Simulation summary

1. TiTa2NbC4 (#160), neutral V_{C} defect (next to 6 Ta), 32-atom host supercell: PBE average DOS within approximately ±0.4 eV of the Fermi level 0.333 states/eV per atom
2. α-SnS (Pnma), sheet, 2 layers: HSE06 calculated energy band gap 1.7 eV; vs measured: SnS (orthorhombic monolayer, Pnma): optical gap 1.4 eV (monolayer, UV-visible absorption)
3. Y2ScInN4 (R-3m), (11-20) surface, 6.7 Å film: PBEsol CBM depth below vacuum 2.6 eV
4. osbornite (TiN), (110) surface, 5.9 Å thin film: LDA work function Φ 3.6 eV; vs measured: TiN (Fm-3m): work function 4.7 eV
5. GaAl6P7 (#8): r2SCAN a 16.87 Å, unit-cell edge length b 3.874 Å, c lattice constant 9.482 Å
6. SnSi3 (100) surface (#31), 4.0 Å film with H-terminated surfaces: PBEsol IP 5.0 eV
7. GaAlO3 (R3c), (11-20) surface, 7.3 Å film: MACE-MPA-0 (machine-learned potential) surface energy 1.5 J/m²
8. Zr3TaC4 (#166), neutral V_{Zr} defect (site 1 of 2), 32-atom host supercell: r2SCAN avg. 1NN radial relaxation around the defect (+ outward, − inward) 0.088 Å, maximum change in position of a host atom 0.095 Å
9. LiSbTe2 (#164): PBEsol elastic Debye temperature θ_D 209.7 K
10. Hf2GeSi3N8 (#6): PBEsol (remark: doubtful) hole conductivity effective mass (directional harmonic mean) 1.521 m_0
11. Ge2Si5C5 (Cm): PBEsol ΔH_f 0.5 eV atom⁻¹
12. beta-HgS: PBEsol V/N 26 Å³/atom; vs measured: volume 25.05 Å³/atom (diffraction)